MACE-MPA-0 (machine-learned potential) gives Ti6AlSiC4 in P-6m2 (-1.5% biaxial strain parallel to (0001)) an average volume per atom of 12.1 Å3/atom. HSEsol predicts that a sheet of CPH6F has a calculated band gap Eg of 5.55 eV. r²SCANh gives scandium yttrium gallium nitride (Sc3YGaN5) in R3m a calculated band gap Eg of 1.33 eV. PBEsol+D3 gives cadmium zinc gallium oxide (CdZnGa4O8) in F-43m (at 10 GPa) a calculated band gap Eg of 2.18 eV. PBEsol predicts that Co2Ni2GeSi3 in Pm has a unit-cell edge length a of 5.222 angstrom, a b of 3.155 angstrom, a lattice constant c of 5.788 angstrom, a crystallographic density Dx of 6.829 g/cm³, a mean nearest-neighbor separation of 2.270 angstrom and a β angle of the conventional unit cell of 90.03 deg. LAK predicts that Pb2SbVO6 in Pmm2 has a density of states within about 0.2 eV of the Fermi energy of 0.153 states/eV per atom, a spin polarization ratio near the Fermi energy of 46.34 % and a maximum site-projected spin moment of 0.975 μ_B. rigid-ion Morse (force field) predicts that Sc2ZrO5 in Cmc21 (remark: without LO-TO splitting) has an ω_max(Γ) of 894 cm^-1. SevenNet-l3i5 (machine-learned potential) gives sodium silver sulfide (Na3AgS2) in Ibam an average volume per atom of 23.7 Å3/atom. In the lab, it shows a volume of 23.06 Å³/atom (diffraction). r2SCAN predicts that copper cadmium nitride (Cu2Cd2N) in P4/mmm (at 3 GPa) has a change in cell volume of -4.145 %. vdW-DF-C09 predicts that Fe2PdNi in P4/mmm has a magnetization M of 1.62 μ_B/atom. r²SCAN+D3(BJ) predicts that Ga2Sb2PAs3 in Cm (remark: doubtful) has a density of states within about 0.2 eV of the Fermi energy of 0.064 states/eV per atom. PBEsol predicts that lanthanum titanium scandium oxide (LaTiSc2O6) in P-3m1 has a density of states within about 0.2 eV of the Fermi energy of 0.457 states/eV per atom, a spin polarization ratio near the Fermi energy of 90.44 % and a maximum site-projected spin moment of 0.862 μ_B.